First-principles data

According to r2SCAN, tetragonal SnPb3Ge4 (I-42m) has a ρ of 6.878 g/cc, an average nearest-neighbor distance of 2.697 Å, an a-axis lattice constant of 6.290 Å, a length of lattice vector c of 12.58 Å and an average distance from Pb to its 4 nearest neighbors of 2.742 Å. At the LDA level, monoclinic CSi5 (C2/m) shows a ρ of 2.638 g/cc, an average nearest-neighbor distance of 2.066 Å, an a-axis lattice constant of 13.32 Å, a lattice constant b of 3.504 Å, a length of lattice vector c of 8.578 Å and a β angle of the conventional unit cell of 106.5 °. At the PBE level, Na3LiF4 (Pm-3m) shows a ρ of 2.615 g/cc, an average nearest-neighbor distance of 2.293 Å, an a-axis lattice constant of 4.586 Å, an average distance from Li to its 6 nearest neighbors of 2.293 Å and an average distance from Na to its 6 nearest neighbors of 2.293 Å. At the PBEsol level, rhombohedral MgZnSiGeO6 (R3) shows a ρ of 5.072 g/cc, an average nearest-neighbor distance of 1.849 Å, an a-axis lattice constant of 4.865 Å, a length of lattice vector c of 13.72 Å, an average distance from Ge to its 6 nearest neighbors of 1.908 Å and an average distance from Si to its 6 nearest neighbors of 1.807 Å. At the rev-vdW-DF2 level, orthorhombic TaNbMo2Se8 (Pmm2) shows a ρ of 7.146 g/cc, an average nearest-neighbor distance of 2.570 Å, an a-axis lattice constant of 3.374 Å, a lattice constant b of 12.91 Å, a length of lattice vector c of 5.854 Å and an average distance from Mo to its 6 nearest neighbors of 2.554 Å. At the PBE level, monoclinic Pt4NiPdSi3 (Pm) shows a ρ of 13.39 g/cc, an average nearest-neighbor distance of 2.411 Å, an a-axis lattice constant of 6.363 Å, a lattice constant b of 3.550 Å, a length of lattice vector c of 6.457 Å and a β angle of the conventional unit cell of 118.9 °. According to PBEsol, monoclinic SnSiGe2O8 (P2) has a ρ of 6.122 g/cc, an average nearest-neighbor distance of 1.835 Å, an a-axis lattice constant of 4.401 Å, a lattice constant b of 5.361 Å, a length of lattice vector c of 4.833 Å and a β angle of the conventional unit cell of 92.14 °. At the PBEsol level, Sr3ZrTi2O9 (P-3m1) shows a ρ of 5.237 g/cc, an average nearest-neighbor distance of 2.118 Å, an a-axis lattice constant of 5.614 Å, a length of lattice vector c of 6.898 Å and an average distance from Sr to its 12 nearest neighbors of 2.811 Å. According to PBEsol, orthorhombic Ta2NbN5 (Cmc21) has a ρ of 8.597 g/cc, an average nearest-neighbor distance of 1.989 Å, an a-axis lattice constant of 3.876 Å, a lattice constant b of 10.22 Å, a length of lattice vector c of 10.24 Å and an average distance from Ta to its 6 nearest neighbors of 2.077 Å. According to PBE, rhombohedral In4Al3GaO12 (R3) has a ρ of 6.177 g/cc, an average nearest-neighbor distance of 1.963 Å, an a-axis lattice constant of 5.228 Å, a length of lattice vector c of 27.32 Å, an average distance from Al to its 6 nearest neighbors of 1.967 Å and an average distance from Ga to its 6 nearest neighbors of 2.034 Å. At the LDA level, orthorhombic BaSi6 (Cmcm) shows a ρ of 3.752 g/cc, an average nearest-neighbor distance of 2.499 Å, an a-axis lattice constant of 4.454 Å, a lattice constant b of 10.29 Å, a length of lattice vector c of 11.82 Å and an average distance from Ba to its 18 nearest neighbors of 3.407 Å. When BaSi6 (Cmcm) is measured, a = 4.479, b = 10.368, c = 11.963 Å (293 K, diffraction, on the paper's own axes). According to PBEsol, monoclinic NaLiCoAlO4 (Cm) has a ρ of 4.261 g/cc, an average nearest-neighbor distance of 1.966 Å, an a-axis lattice constant of 10.14 Å, a lattice constant b of 2.845 Å, a length of lattice vector c of 4.918 Å and a β angle of the conventional unit cell of 98.98 °. At the PBEsol level, Ta3Nb (Fm-3m) shows a ρ of 14.97 g/cc, an average nearest-neighbor distance of 2.839 Å, an a-axis lattice constant of 6.558 Å, an average distance from Nb to its 8 nearest neighbors of 2.839 Å and an average distance from Ta to its 8 nearest neighbors of 2.839 Å. According to r2SCAN, monoclinic WSnTeSe3 (C2/m) has a ρ of 6.526 g/cc, an average nearest-neighbor distance of 2.609 Å, an a-axis lattice constant of 13.09 Å, a lattice constant b of 8.542 Å, a length of lattice vector c of 7.012 Å and a β angle of the conventional unit cell of 120.0 °. At the r2SCAN level, monoclinic Sn4Ge2PbSi (Pm) shows a ρ of 5.798 g/cc, an average nearest-neighbor distance of 2.617 Å, an average distance from Si to its 4 nearest neighbors of 2.546 Å and an average distance from Pb to its 4 nearest neighbors of 2.828 Å. According to r2SCAN, trigonal Sr2Br2ClI (P3m1) has a ρ of 2.938 g/cc, an average nearest-neighbor distance of 2.985 Å, an a-axis lattice constant of 5.162 Å, a length of lattice vector c of 12.19 Å, an average distance from Br to its 2 nearest neighbors of 2.955 Å and an average distance from Cl to its 2 nearest neighbors of 2.980 Å. At the PBEsol level, tetragonal Mn6Fe6Ga2AsP (I-42m) shows a ρ of 8.277 g/cc, an average nearest-neighbor distance of 2.493 Å, an a-axis lattice constant of 5.049 Å, a length of lattice vector c of 14.32 Å, an average distance from As to its 12 nearest neighbors of 2.519 Å and an average distance from P to its 12 nearest neighbors of 2.496 Å. At the PBE level, cubic CsRbAgInCl6 (F-43m) shows a ρ of 3.645 g/cc, an average nearest-neighbor distance of 2.818 Å, an a-axis lattice constant of 10.60 Å, an average distance from Cs to its 12 nearest neighbors of 3.749 Å and an average distance from Rb to its 12 nearest neighbors of 3.749 Å. According to rev-vdW-DF2, monoclinic Ge8S4TeSe3 (Cm) has a ρ of 4.877 g/cc, an average nearest-neighbor distance of 2.497 Å, an a-axis lattice constant of 8.800 Å, a lattice constant b of 7.657 Å, a length of lattice vector c of 11.71 Å and a β angle of the conventional unit cell of 112.1 °. At the PBE level, B1 scandium mononitride shows a ρ of 4.247 g/cc, an average nearest-neighbor distance of 2.259 Å and an average distance from Sc to its 6 nearest neighbors of 2.259 Å. Measurements on it find a density of 4.2 g/cm³. According to r2SCAN, monoclinic ScIn2GaAl2N6 (Cm) has a ρ of 5.192 g/cc, an average nearest-neighbor distance of 1.968 Å, an a-axis lattice constant of 12.09 Å, a lattice constant b of 3.327 Å, a length of lattice vector c of 7.902 Å and a β angle of the conventional unit cell of 104.0 °. According to PBE, Mg2Zn2Si4P3N5 (P1) has a ρ of 3.405 g/cc, an average nearest-neighbor distance of 1.945 Å, an a-axis lattice constant of 5.359 Å, a lattice constant b of 5.997 Å, a length of lattice vector c of 6.901 Å and an average distance from N to its 2 nearest neighbors of 1.769 Å. At the r2SCAN level, monoclinic Sc3AlIn2N6 (C2/m) shows a ρ of 5.795 g/cc, an average nearest-neighbor distance of 2.201 Å, an a-axis lattice constant of 16.53 Å, a lattice constant b of 3.178 Å, a length of lattice vector c of 5.492 Å and a β angle of the conventional unit cell of 109.2 °. According to PBEsol, ZrVTeS7 (P1) has a ρ of 4.276 g/cc, an average nearest-neighbor distance of 2.301 Å, an a-axis lattice constant of 5.380 Å, a lattice constant b of 5.680 Å, a length of lattice vector c of 6.287 Å and an average distance from Te to its 3 nearest neighbors of 2.714 Å.